{"compound": "Na2LiSb", "space_group": "P63mc", "method": "PET-OMAD-S (machine-learned potential)", "v_t (polycrystal) [km s⁻¹]": 1.446, "θ_D from elastic constants [K]": 164.2}
{"compound": "cubic caesium silver indium chloride", "method": "PBEsol", "volume [A^3/atom]": 28.0, "lab value": "volume = 28.68 Å³/atom (213 K, diffraction)"}
{"compound": "cubic Cs2AuSbCl6", "space_group": "Fm-3m", "method": "PET-OMat-S (machine-learned potential)", "volume [A^3/atom]": 31.6}
{"compound": "LiGa", "space_group": "Fd-3m", "method": "PBEsol", "remark": "doubtful", "near-Fermi-level density of states (DOS, window half-width ≈ 0.2 eV) [states/eV per atom]": 0.127}
{"compound": "rock-salt ScAs", "space_group": "Fm-3m", "system": "at 8 GPa", "method": "PW91", "computed bandgap energy [eV]": 0.00, "lab value": "ScAs (Fm-3m) at ambient pressure: band gap = 0 eV (metallic, no gap)"}
{"compound": "δ-titanium(III) nitride", "system": "-2.4% axial strain in the [110] direction", "method": "PBEsol", "volume [A^3/atom]": 9.2, "lab value": "unstrained TiN (Fm-3m): volume = 9.51 Å³/atom (diffraction)"}
{"compound": "tetragonal dimanganese boride", "space_group": "I4/mcm", "method": "LDA", "formation enthalpy [eV atom⁻¹]": -0.50, "lab value": "formation enthalpy = -91.6 kJ/mol, or -0.316 eV/atom (tetragonal, 298 K)"}
{"compound": "rock-salt strontium monosulfide", "method": "revTPSS", "volume [A^3/atom]": 27.6, "lab value": "volume = 27.27 Å³/atom (diffraction)"}
{"compound": "LaPd2Ga2", "space_group": "I4/mmm", "method": "r²SCAN+SOC", "computed bandgap energy [eV]": 0.00}
{"compound": "monoclinic ordered MgTe0.75Se0.25", "space_group": "Cm", "method": "LDA", "formation enthalpy [eV atom⁻¹]": -0.93}
{"compound": "ZnTe", "space_group": "F-43m", "system": "-3.6% biaxial strain in the (001) plane", "method": "PET-MAD-S 1.6+D3(BJ) (machine-learned potential)", "volume [A^3/atom]": 27.0, "lab value": "unstrained ZnTe (F-43m): volume = 28.22 Å³/atom (diffraction)"}
{"compound": "tetragonal InAl2P2As", "space_group": "I-4m2", "method": "GFN1-xTB (tight binding)", "volume [A^3/atom]": 22.9}
{"compound": "tetragonal WIr2Ag", "space_group": "P4/mmm", "method": "r²SCAN", "c13 [GPa]": 168.7, "c33 [GPa]": 307.2, "c44 [GPa]": 104.1, "free-carrier plasma energy averaged over all directions [eV]": 7.157, "free-carrier plasma energy in the ab plane [eV]": 7.771, "bare c-axis plasma frequency ω_p,c [eV]": 5.735}
{"compound": "AlVC2", "space_group": "R-3m", "method": "PBEsol", "c13 [GPa]": 156.0, "c33 [GPa]": 460.2, "c44 [GPa]": 130.8, "free-carrier plasma energy averaged over all directions [eV]": 4.689, "free-carrier plasma energy in the ab plane [eV]": 4.972, "bare c-axis plasma frequency ω_p,c [eV]": 4.066}
{"compound": "hexagonal gallium monophosphide", "method": "PBEsol", "c33 [GPa]": 188.5, "c44 [GPa]": 42.74, "ν (Hill average)": 0.242, "hardness (Vickers, empirical estimate) [GPa]": 7.937, "polycrystalline longitudinal elastic wave velocity v_l [km s⁻¹]": 6.090, "v_t (polycrystal) [km s⁻¹]": 3.553, "lab value": "GaP (F-43m): Poisson's ratio = 0.31 (single crystal), Knoop hardness = 8.24 GPa, longitudinal speed of sound = 6.32 km/s (298 K), transverse speed of sound = 3.75 km/s"}
{"compound": "fcc niobium dihydride", "method": "PBEsol", "lattice parameter a [angstrom]": 4.518, "D_calc [g/cm³]": 6.836, "mean nearest-neighbour distance [angstrom]": 1.956, "lab value": "a = 4.56 Å (fluorite)"}
{"compound": "bcc columbium", "method": "GFN1-xTB (tight binding)", "volume [A^3/atom]": 19.1, "lab value": "volume = 17.98 Å³/atom (diffraction)"}
{"compound": "tetragonal MgZn2Se3", "space_group": "I-4m2", "system": "at the lattice parameters of MgZn2S3", "method": "PBEsol", "remark": "without LO-TO splitting", "highest Γ-point phonon frequency [cm⁻¹]": 389}
{"compound": "δ′-niobium(III) nitride", "space_group": "P63/mmc", "system": "biaxially strained by -1.2% in the (0001) plane", "method": "PET-MAD-S 1.6 (machine-learned potential)", "ΔE vs. the undeformed cell [meV atom⁻¹]": 6.104, "average in-plane normal stress (+ tensile, − compressive) [GPa]": -7.868}
{"compound": "tetragonal ordered In0.5Ga0.5N", "space_group": "P-4m2", "system": "-1.2% axial strain in the [001] direction", "method": "PBEsol", "average lateral strain [%]": 0.460}
{"compound": "Na8SO3", "space_group": "Pm-3m", "method": "PBE", "bulk modulus B_0 [GPa]": 39}
{"compound": "rhombohedral germanium(II) telluride", "method": "PBEsol", "lattice parameter a [angstrom]": 4.156, "unit-cell edge length c [angstrom]": 10.44, "D_calc [g/cm³]": 6.385, "mean nearest-neighbour distance [angstrom]": 2.827, "lab value": "a = 4.19, c = 10.6 Å (rhombohedrally distorted NaCl type), density = 6.14 g/cm³"}
{"compound": "alpha-hafnium metal", "system": "+4.5% shear deformation between [0001] and [11-20]", "method": "PET-OMAD-S (machine-learned potential)", "remark": "without LO-TO splitting", "highest Γ-point phonon frequency [cm⁻¹]": 118}
{"compound": "cubic dicesium tin hexaiodide", "space_group": "Fm-3m", "method": "PET-MAD-S 1.6 (machine-learned potential)", "Voigt–Reuss–Hill shear modulus [GPa]": 4.47, "E_VRH [GPa]": 11.69, "c11 [GPa]": 12.63, "c12 [GPa]": 8.73, "c44 [GPa]": 7.72, "ν (Hill average)": 0.306}